Computed values

Crystal  Space group  System  experiment  Functional  Remark  Calculated minimum direct band gap [eV]
ordered HfS₁.₂₅Se₀.₇₅  Cm  at 4 GPa  -  HSE06 hybrid DFT  doubtful: the step to a band edge, which was taken from another method's bands, may not hold here  0.991
Zn₂MgBr₆  P3̄m1  -  -  DFT (PBE)  -  2.531
SnSi₂  P3̄m1  -  -  B3PW91  -  0.889
elpasolite Cs₂LiYCl₆  Fm3̄m  -  band gap = 7.5 eV (estimate from optical spectroscopy)  HSE06@PBE  -  6.537
Mg₂Si  Fm3̄m  -  smallest direct gap = 2.1 eV (fluorite, Γ15 to Γ1 transition, from optical spectra)  HSE06 hybrid DFT  -  2.607
ordered Hg₀.₂Zn₀.₈Te  I4̄  -  -  HSE06@PBE  -  1.577
CdSnO₃  R32  -  CdSnO3 (Pnma): optical gap = 3.0 eV (at an unstated temperature)  HSE06 hybrid DFT  -  2.169
thortveitite (Sc2Si2O7)  C2/m  -  -  DFT (PBEsol)  -  4.595
HfTeSe  -  two-dimensional crystal  -  rSCAN  -  0.995
Sc₂InN₃  P3̄m1  -  -  HSEsol  -  2.144
SnSi₅C₆  P3m1  +2.4% uniaxial strain along [0001]  -  r2SCAN meta-GGA  -  2.307
ordered K₀.₅Li₀.₅TaO₃  R3  -  -  HSE06@PBE  -  4.669
ScInGaN3  P3m1  -  -  HSE06 hybrid DFT  -  2.767
Sc2InGaSe6  R3  -  -  mBJ  -  1.147
ordered ZrBr₂.₅Cl₁.₅  P1  +2.4% biaxial strain in the (010) plane  -  DFT (PBEsol)  -  2.832
ilmenite NaSbO₃  -  +0.5% biaxial strain in the (0001) plane  unstrained NaSbO3 (ilmenite, R-3): band gap = 3.6 eV  HSE06 hybrid DFT  -  4.582